MgTaPt$_{2}$ (space group P4/mmm); r²SCAN; density of states within about 0.2 eV of the Fermi energy 0.345 states/eV per atom; mean Fermi speed 6.884 10⁵ m/s; Hill-averaged shear modulus G$_{H}$ 93.50 GPa; VRH-averaged elastic modulus E 238.5 GPa; ν$_{VRH}$ 0.275; isotropic aggregate V$_{P}$ 4.395 km s⁻¹
WVTiC$_{3}$ (space group P-6); LDA; density of states within about 0.2 eV of the Fermi energy 1.068 states/eV per atom; maximum atom-resolved spin moment 0.000 Bohr magnetons
Hf$_{2}$RhAu$_{3}$ (space group P4mm); PBEsol; density of states within about 0.2 eV of the Fermi energy 0.450 states/eV per atom
W$_{2}$Al (space group I4/mmm), at the lattice parameters of V$_{2}$Al; HSE06; density of states within about 0.2 eV of the Fermi energy 0.637 states/eV per atom; mean Fermi speed 4.367 10⁵ m/s
HfTaVSi$_{6}$ (space group P2); r²SCAN; density of states within about 0.2 eV of the Fermi energy 0.248 states/eV per atom
ordered RuGa$_{0.5}$Al$_{0.5}$ (space group Fm-3m); PBEsol; density of states within about 0.2 eV of the Fermi energy 0.823 states/eV per atom; mean Fermi speed 5.071 10⁵ m/s; direction-averaged Drude plasma frequency 7.137 eV; ⟨ρλ⟩ (orientational average) 5.981 10⁻¹⁶ Ω m²
NbTaMo4 (space group Cmm2); HSE06; density of states within about 0.2 eV of the Fermi energy 0.436 states/eV per atom
Al4N3As (space group Pmm2); r²SCAN; density of states within about 0.2 eV of the Fermi energy 0.097 states/eV per atom
AgCuIn (space group I4mm), -4.5% equibiaxial strain in (100); r2SCAN+SOC; density of states within about 0.2 eV of the Fermi energy 0.238 states/eV per atom; mean Fermi speed 12.22 10⁵ m/s; elastic strain energy 3.629 meV per atom; average in-plane normal stress (+ tensile, − compressive) -0.911 GPa
Rh$_{2}$PdZn$_{3}$ (space group P4/mmm), P = 12 GPa; r²SCAN; density of states within about 0.2 eV of the Fermi energy 0.338 states/eV per atom
TiCr5 (space group C2/m), -2.4% biaxial strain in the (010) plane; WC; density of states within about 0.2 eV of the Fermi energy 0.648 states/eV per atom; elastic strain energy 15.25 meV per atom; average in-plane normal stress (+ tensile, − compressive) -8.910 GPa
NiSiGe (space group F-43m); optPBE-vdW; density of states within about 0.2 eV of the Fermi energy 0.353 states/eV per atom; mean Fermi speed 7.698 10⁵ m/s; Hill-averaged shear modulus G$_{H}$ 33.28 GPa; VRH-averaged elastic modulus E 90.89 GPa; C$_{11}$ 148.1 GPa; C$_{12}$ 94.97 GPa
C49 TiSi2 (space group Cmcm); PBEsol; density of states within about 0.2 eV of the Fermi energy 0.263 states/eV per atom; direction-averaged Drude plasma frequency 3.396 eV; ⟨ρλ⟩ (orientational average) 21.25 10⁻¹⁶ Ω m²; vs expt.: TiSi2 (Fddd): plasma energy 4.2 eV (Drude fit to optical constants)
ZrTiNi$_{2}$Ge$_{4}$ (space group P4mm), P = 20 GPa; LDA (VWN); density of states within about 0.2 eV of the Fermi energy 0.638 states/eV per atom
Ti$_{2}$ZnAl (space group I4/mmm); HSE12; density of states within about 0.2 eV of the Fermi energy 0.564 states/eV per atom; mean Fermi speed 4.427 10⁵ m/s
Cu$_{3}$Ni (space group I4/mmm), at the lattice parameters of Cu$_{3}$Al; PBEsol; density of states within about 0.2 eV of the Fermi energy 0.538 states/eV per atom; mean Fermi speed 4.828 10⁵ m/s; maximum atom-resolved spin moment 0.000 Bohr magnetons; direction-averaged Drude plasma frequency 5.811 eV; unscreened plasma energy in the basal plane 5.709 eV; c-axis unscreened plasma energy 6.010 eV
NbCdI$_{4}$ (space group C2/m); HSE06+D3(BJ); density of states within about 0.2 eV of the Fermi energy 0.570 states/eV per atom
BaRhGa (space group P4/nmm); LDA+U; density of states within about 0.2 eV of the Fermi energy 0.395 states/eV per atom
RuPt (space group P4/nmm); HSE06; density of states within about 0.2 eV of the Fermi energy 0.583 states/eV per atom; mean Fermi speed 7.700 10⁵ m/s
B19 TiAu (space group Pmma), +1.5% equibiaxial strain in (001); HSE06 (remark: doubtful: the average over energy may be far from the value at the Fermi level itself, and can even change the other way); density of states within about 0.2 eV of the Fermi energy 0.498 states/eV per atom
CrCuTe$_{4}$ (space group P2/m), at the lattice parameters of CrAuTe$_{4}$; optPBE-vdW; density of states within about 0.2 eV of the Fermi energy 0.385 states/eV per atom; DOS spin polarization near E$_{F}$ -25.50 %; maximum atom-resolved spin moment 2.901 Bohr magnetons
BaCrNiAs$_{2}$ (space group I-4m2), +1.2% equibiaxial strain in (100); TASK (remark: doubtful); density of states within about 0.2 eV of the Fermi energy 0.466 states/eV per atom; DOS spin polarization near E$_{F}$ 99.59 %; maximum atom-resolved spin moment 3.413 Bohr magnetons
ZrMoZn$_{4}$ (space group F-43m); revTPSS; density of states within about 0.2 eV of the Fermi energy 0.422 states/eV per atom
AuCoP (space group P4/nmm); r2SCAN+rVV10; density of states within about 0.2 eV of the Fermi energy 0.755 states/eV per atom
TaAu$_{3}$ (space group P4/nmm); r²SCAN; density of states within about 0.2 eV of the Fermi energy 0.612 states/eV per atom
TiIrRuAl$_{6}$ (space group P4mm); WC; density of states within about 0.2 eV of the Fermi energy 0.506 states/eV per atom
Au$_{2}$AgPd$_{2}$Sn (space group P-4m2); LDA; density of states within about 0.2 eV of the Fermi energy 0.377 states/eV per atom
YRuRhAs$_{2}$ (space group I-4m2); r²SCAN; density of states within about 0.2 eV of the Fermi energy 0.441 states/eV per atom; direction-averaged Drude plasma frequency 3.931 eV; unscreened plasma energy in the basal plane 3.284 eV; c-axis unscreened plasma energy 4.980 eV; ⟨ρλ⟩ (orientational average) 16.64 10⁻¹⁶ Ω m²; product of resistivity and electron mean free path in the ab plane 20.91 10⁻¹⁶ Ω m²
Ir$_{2}$PdZn$_{4}$ (space group I4/mmm); optB86b-vdW; density of states within about 0.2 eV of the Fermi energy 0.218 states/eV per atom
L12 TaIr3 (space group Pm-3m); HSE06; density of states within about 0.2 eV of the Fermi energy 0.214 states/eV per atom; mean Fermi speed 8.491 10⁵ m/s
MoPt$_{2}$S$_{6}$ (space group C2/m); r²SCAN; density of states within about 0.2 eV of the Fermi energy 0.156 states/eV per atom; DOS spin polarization near E$_{F}$ 91.98 %; maximum atom-resolved spin moment 1.497 Bohr magnetons
TaCu$_{5}$Al$_{4}$ (space group P4/mmm); r²SCAN; density of states within about 0.2 eV of the Fermi energy 0.247 states/eV per atom